{"formula": "In3AlP2SbAs", "sg": "Cm", "xc": "GGA-PBEsol", "mean atomic volume [Å3/atom]": 26.8}
{"formula": "SrCa3S2Cl4", "sg": "Pm", "xc": "HSE06+D3(BJ)", "mean atomic volume [Å3/atom]": 25.6}
{"formula": "Zr3Ir2RhIn3", "sg": "P-62m", "xc": "HSE", "mean atomic volume [Å3/atom]": 18.6}
{"formula": "TaNb2Al9", "sg": "C2/m", "xc": "GGA-PBEsol", "mean atomic volume [Å3/atom]": 15.6}
{"formula": "ordered Mg0.5Zn0.5Se", "sg": "I-42d", "xc": "HSE", "mean atomic volume [Å3/atom]": 24.7}
{"formula": "TiNb3MoNi", "sg": "I4/mmm", "xc": "SOGGA", "mean atomic volume [Å3/atom]": 15.6}
{"formula": "AlIn2Sb3", "sg": "Imm2", "xc": "PET-OMAD-S (machine-learned potential)", "mean atomic volume [Å3/atom]": 25.7}
{"formula": "Cd5SSe3Te", "sg": "R3m", "xc": "PET-MAD-S 1.6 (machine-learned potential)", "mean atomic volume [Å3/atom]": 29.3}
{"formula": "Mn5Co", "sg": "Cmmm", "xc": "MEAM (force field)", "mean atomic volume [Å3/atom]": 12.1}
{"formula": "ZrTi5", "sg": "P-62m", "xc": "EAM (force field)", "mean atomic volume [Å3/atom]": 18.6}
{"formula": "TaVMn2Co4", "sg": "P4/mmm", "xc": "MACE-MPA-0 (machine-learned potential)", "mean atomic volume [Å3/atom]": 12.5}
{"formula": "MgCdHg3S5", "sg": "R3m", "xc": "r²SCAN", "mean atomic volume [Å3/atom]": 25.2}
{"formula": "Sr2PtZn", "sg": "P21/m", "xc": "GGA-PBEsol", "mean atomic volume [Å3/atom]": 27.5}
{"formula": "Hf2CuGe", "sg": "P21/m", "xc": "r²SCAN", "mean atomic volume [Å3/atom]": 17.6}
{"formula": "PdCu2Au4", "sg": "P4/mmm", "xc": "GGA-PBEsol", "mean atomic volume [Å3/atom]": 15.9}
{"formula": "Tl2MnSnTe4", "sg": "I-42m", "experiment": "volume = 31.72 Å³/atom (175 K, diffraction)", "xc": "MACE-MPA-0 (machine-learned potential)", "remark": "not the ground state", "mean atomic volume [Å3/atom]": 34.3}
{"formula": "Ta3Te4", "sg": "P63/m", "xc": "r²SCAN", "mean atomic volume [Å3/atom]": 26.2}
{"formula": "ordered Ba0.75Ca0.25", "sg": "P4/mmm", "xc": "PET-OMAD-S (machine-learned potential)", "mean atomic volume [Å3/atom]": 53.3}
{"formula": "Hf2TiCrN4", "sg": "I-4m2", "xc": "SevenNet-0 (machine-learned potential)", "mean atomic volume [Å3/atom]": 10.6}
{"formula": "GeSbSe", "sg": "C2/m", "xc": "r²SCAN+D3(BJ)", "mean atomic volume [Å3/atom]": 28.3}
{"formula": "Hf2TiSiGe", "sg": "Cm", "xc": "GGA-PBEsol", "mean atomic volume [Å3/atom]": 17.4}
{"formula": "In2CoNiSb2", "sg": "R3m", "xc": "GGA-PBEsol", "mean atomic volume [Å3/atom]": 19.3}
{"formula": "TaW3Mo4Ru4Pt4", "sg": "Immm", "xc": "SevenNet-0 (machine-learned potential)", "mean atomic volume [Å3/atom]": 15.5}
{"formula": "Zr3Fe4In", "sg": "C2/m", "xc": "PET-OMat-S (machine-learned potential)", "mean atomic volume [Å3/atom]": 15.6}